Computed values

We ran DFT (r2SCAN) on Co2NiPt2Cu (I4/mmm, no. 139) and found that its volume is 12.6 Å³/atom.

When SrHgO2 (P63/mmc, no. 194) is calculated with MACE-MPA-0 (machine-learned potential), the volume is 21.2 Å³/atom. Experimentally, SrHgO2 (P3221) has a volume of 20.14 Å³/atom (diffraction).

We ran DFT (LDA) on InAlO3 (P21/m) and found that its volume is 12.2 Å³/atom.

We ran hybrid DFT (HSE06) on MgS2 (R-3m) and found that its volume is 20.5 Å³/atom.

When LaBiO2Se (P21/m, no. 11) is calculated with DFT (r2SCAN), the volume is 21.2 Å³/atom.

When SnSi5 (I-4m2, no. 119) (+3.6% uniaxial strain parallel to [110]) is calculated with DFT (r2SCAN), the volume is 22.6 Å³/atom.

When BaInGaTe4 (P-42m, no. 111) is calculated with DFT-PBEsol, the volume is 35.0 Å³/atom.

When ordered Ba0.5Ca0.5AgAs (P-3m1, no. 164) is calculated with optB88-vdW, the volume is 25.6 Å³/atom.

When LaY2NC2 (P-3m1, no. 164) (-2% equibiaxial strain in (0001)) is calculated with hybrid DFT (HSE06), the volume is 16.6 Å³/atom.

We ran SCAN+rVV10 on GaNbO4 (F-43m, no. 216) and found that its volume is 24.8 Å³/atom. Experiment gives GaNbO4 (C2) a volume of 12.59 Å³/atom (diffraction).

We ran PET-MAD-S 1.6 (machine-learned potential) on Hg3Zn2Te5 (R3m) and found that its volume is 32.7 Å³/atom.

When TiNbGe (P4/nmm, no. 129) is calculated with DFT (r2SCAN), the volume is 16.3 Å³/atom.

We ran HSEsol on NaCdBi (F-43m, no. 216) and found that its volume is 29.0 Å³/atom.

We ran r2SCAN+SOC on AgPt5 (P4/mmm) and found that its volume is 15.6 Å³/atom.

We ran hybrid DFT (HSE06) on In2STe2 (Imm2, no. 44) and found that its volume is 34.3 Å³/atom.

When HfTiZnIn (P4mm, no. 99) is calculated with hybrid DFT (HSE06), the volume is 18.5 Å³/atom.

When CoNi4 (Immm) is calculated with SOGGA, the volume is 10.3 Å³/atom.

When BaGa (R-3m, no. 166) (+3% uniaxial strain parallel to [11-20]) is calculated with HISS, the volume is 40.5 Å³/atom.

We ran DFT-PBEsol on Ga2AlBSb4 (P3m1, no. 156) and found that its volume is 25.9 Å³/atom.

When laitakarite (Bi4Se3) (R-3m, no. 166) is calculated with SCAN+rVV10, the volume is 30.2 Å³/atom. Experiment gives Bi4Se3 (R-3m) a volume of 30.08 Å³/atom (diffraction).

When 2H-WSe2 is calculated with DFT (LDA), the volume is 19.6 Å³/atom. Experimentally, it has a volume of 20.15 Å³/atom (diffraction).

When Ga2SiTe (I-42d) (+1% uniaxial strain along [001]) is calculated with DFT (r2SCAN), the volume is 25.9 Å³/atom.

When Sr2GeO4 (I4/mmm, no. 139) is calculated with DFT (r2SCAN), the volume is 13.0 Å³/atom.

When MgLa2TiO6 (C2/m, no. 12) (+2.4% uniaxial strain parallel to [001]) is calculated with r2SCAN+D3(BJ), the volume is 12.1 Å³/atom. Measurements on unstrained MgLa2TiO6 (P21/c) find a volume of 12.10 Å³/atom (diffraction).